Simulation summary

CdZnSn2As4 [I-4], (121) surface
functional: r2SCAN
surface energy γ: 0.62 J/m^2

CdInPS [R3m, rhombohedral], substitutional Se on the P site
functional: a hydrogen-like model (on r2SCAN+rVV10's band mass)
remark: a hydrogen-like estimate
distance of the deepest charge transition level from the closer band edge, calculated with HSE06: 0.01 eV
Se donor level below the conduction band minimum (HSE06): 0.01 eV

Cu3Nb2O8 [P-1]
functional: PBEsol
bulk elastic modulus: 112 GPa

Th2Si3 [Imm2]
functional: r2SCAN
mass per unit volume: 7.76 g/cm3
decomposition energy ΔEd (compound minus competing phases): 59 meV/atom
E_coh per atom: 5.80 eV per atom
density of states at the Fermi level: 0.65 per eV per atom

Sc₂CuAu [P4/mmm, tetragonal], (111) face
functional: r2SCAN+rVV10
work function φ: 3.76 eV

La₆Rh₃Au [P2₁/m, monoclinic]
functional: r2SCAN
bulk elastic modulus: 46 GPa

Th₂Ag₂Zn₁₅ [R-3m, rhombohedral]
functional: r2SCAN
bulk elastic modulus: 103 GPa

Cd4ZnTe5 [I-4]
functional: a fit to the RPA's screening (on r2SCAN's bands)
inverse screening length μ: 1.14 Å⁻¹

Ni₅B₂ [C2/c, monoclinic], (30-1) face, spin polarisation off
functional: PBEsol
work function φ: 5.05 eV

TiRu₄Al₃ [I4/mmm, tetragonal]
functional: r2SCAN
formation energy from the elements: -0.79 eV per atom

Ta₂Se₂S [P2₁/m, monoclinic]
functional: r2SCAN
formation energy from the elements: -0.97 eV per atom

cubic distrontium silicide [Fm-3m, cubic]
functional: r2SCAN+rVV10
volume: 36.6 A^3/atom
measured: Sr2Si (Pnma): volume = 33.35 Å³/atom (diffraction)

Ti₂ZnGe₃ [Amm2, orthorhombic]
functional: r2SCAN
mass per unit volume: 6.69 g/cm3
decomposition energy ΔEd (compound minus competing phases): 46 meV/atom
E_coh per atom: 4.14 eV per atom
density of states at the Fermi level: 0.47 per eV per atom

LiPd4Au4 [I4/mmm]
functional: r2SCAN
shear elastic modulus: 41 GPa
modulus of elasticity in tension: 113 GPa

Mg₂Co₅B₄ [Fmmm, orthorhombic], (010) face
functional: RPBE
DFT (RPBE) adsorption energy for H*: -0.67 eV
DFT (RPBE) adsorption energy for S*: -2.497 eV
DFT-RPBE ΔΔE_ads(H − S): 1.83 eV

Ag₁₆ScGa₁₅Se₂₄S₈ [P1, triclinic], (011) face
functional: r2SCAN
remark: perhaps lowered by a distortion
surface energy γ: 0.52 J/m^2